crystal	symmetry	case	method	remark	result	measured
Hg1 In4 Te3	P2/c	-	r2SCAN+rVV10	-	calculated E_gap 0.00 eV	-
Sr2SiO4	Pnma	-	the study of doping limits (r2SCAN, against HSE06's band edges)	-	n-type Fermi-level limit below EC -0.28 eV; EF − EV at the p-type doping limit 0.50 eV	-
(123)-oriented Al6 Co5 surface	Immm	-	r²SCAN	-	surface energy per unit area 2.17 J m-2	-
Cu1 Si1 Y2	Amm2	-	r2SCAN+rVV10	the magnetic order is undecided	net magnetic moment μ 0.09 μB/atom	-
Sc2SeS2	Immm	-	r²SCAN	-	calculated direct gap Eg^dir 1.91 eV	-
Al4 Ta2 Zr1	I4/mmm	-	r²SCAN	-	shear elastic modulus 100 GPa; elastic modulus 244 GPa	-
Ca2 Rh12 Sn7	P-6	-	r²SCAN	-	shear elastic modulus 22 GPa; elastic modulus 64 GPa	-
Al1 Bi1 Cd1 Te1	Pmn2_1	-	r²SCAN	-	ion-clamped dielectric constant (r²SCAN) 11.04	-
(0001)-oriented Mg7 Sr2 surface	R-3m	-	r²SCAN	-	surface energy per unit area 0.67 J m-2	-
Co4Ga3Ge	Im-3m	(110) surface	r²SCAN	on the CoGa side of (110), next to Co and Ga	r2SCAN N2(g) dissociative chemisorption barrier 2.39 eV; DFT-r2SCAN reaction barrier for N2 dissociation from the adsorbed molecular precursor 2.97 eV; r²SCAN transition state energy for dissociative chemisorption of N2 2.393 eV; r2SCAN energy of N2 fragments coadsorbed on neighboring sites 1.12 eV	-
BaGe4O9	P321	Al on Ge's site	the study of a defect (r2SCAN, against HSE06's band edges, with one trapped carrier's self-interaction removed)	-	ΔHf of the defect at EF = E_VBM + Eg/2 in its most favorable growth limit 0.59 eV	-
Cd1 Mg4 Se5	P3m1	-	DD-RSH-CAM with spin-orbit coupling	-	calculated E_gap 3.36 eV	-
Sc2ZrCo	Pnma	(010) surface, no spin	GGA-PBEsol	-	electron work function 2.97 eV	-
monoclinic hafnium dioxide	P2_1/c	-	r²SCAN	-	shear elastic modulus 103 GPa; elastic modulus 265 GPa	shear modulus = 109.2 GPa (powder, sonic resonance at room temperature), Young's modulus = 240 GPa (monoclinic, 298 K)
C3 In2 Ti5	R-3m	-	r²SCAN	-	density ρ 5.98 g/cm3; energy above the convex hull of competing phases 1 meV per atom; cohesive energy 5.96 eV/atom; total density of states (TDOS) at EF 0.28 per eV per atom	-
Al1 Ge2 La2	C2/c	-	r²SCAN	-	shear elastic modulus 44 GPa; elastic modulus 109 GPa	-
MgZnSnO4	P4122	-	TASK	-	TASK-calculated energy separation between the lowest direct gap and the fundamental gap 0.16 eV	-
HfRhCu2	F-43m	(111) surface	r2SCAN+rVV10	perhaps lowered by a distortion	surface energy per unit area 2.10 J m-2	-
In3 Pd2 Y3	P-62m	-	r²SCAN	-	shear elastic modulus 34 GPa; elastic modulus 90 GPa	-
Cr15 O88 Ta16 W1	R3m	-	r2SCAN+rVV10	-	net magnetic moment μ 0.00 μB/atom	-
(100)-oriented Ba1 Ge1 Li2 O4 surface	I-42m	-	r2SCAN+rVV10	-	surface energy per unit area 1.01 J m-2	-
C1 N3 Sn4 Zr8	P-3m1	neutral N vacancy defect	r²SCAN	-	vacancy-induced change in total magnetic moment 0.00 μ_B	-
In1 Ni6 Zn3	P2_1/m	-	GGA-PBEsol	-	bulk elastic modulus 174 GPa	-
Cu10Hg3Zn2Sn5S20	C2	neutral Zn vacancy	r²SCAN	-	vacancy-induced change in total magnetic moment 0.00 μ_B	-